Computed values

With GGA-PBE, we obtain for NaCuFeF6 (C2/c) an enthalpy of formation of -2.1 eV/atom.
Calculations on CsK2Na2Lu5O10 (R-3m) with r2SCANh yield an enthalpy of formation of -3.0 eV/atom.
With r²SCAN, we obtain for Tl2FeVS4 (P4222) an enthalpy of formation of -0.8 eV/atom.
With r²SCAN, we obtain for FeNbO4 (I41md) an enthalpy of formation of -2.4 eV/atom.
Calculations on ScPtP (P63mc) with GGA-PBE yield an enthalpy of formation of -1.2 eV/atom.
Calculations on TiWCl6 (C2) with r2SCAN+U yield an enthalpy of formation of -1.5 eV/atom.
With r²SCAN, we obtain for EuP2O3N2 (C2) an enthalpy of formation of -1.9 eV/atom.
With r²SCAN, we obtain for Na3In3Te2Se4 (R3m) an enthalpy of formation of -0.9 eV/atom.
Calculations on CsTlBr4 (I41/a) with r2SCAN+rVV10 yield an enthalpy of formation of -1.1 eV/atom.
With r2SCAN+U, we obtain for CsCoO2 (P21) an enthalpy of formation of -1.3 eV/atom.
Calculations on Cs2HfTe3 (C2/m) (no spin) with GGA-PBE yield an enthalpy of formation of -1.0 eV/atom.
With HSEsol, we obtain for Tl2Cu2SnS4 (C222) an enthalpy of formation of -0.4 eV/atom.
With r²SCAN, we obtain for RbClO4 (Pnma) an enthalpy of formation of -0.7 eV/atom. Experimentally, it has a formation enthalpy of -437.2 kJ/mol, or -0.7552 eV/atom (298.15 K, evaluated thermochemical table).
Calculations on Ir2TiSi (P63/mmc) with r²SCAN yield an enthalpy of formation of -0.8 eV/atom.
Calculations on LiZn2InSe4 (P-42m) with r²SCAN yield an enthalpy of formation of -0.9 eV/atom.
Calculations on ScBeC2 (Amm2) with r²SCAN yield an enthalpy of formation of -0.2 eV/atom.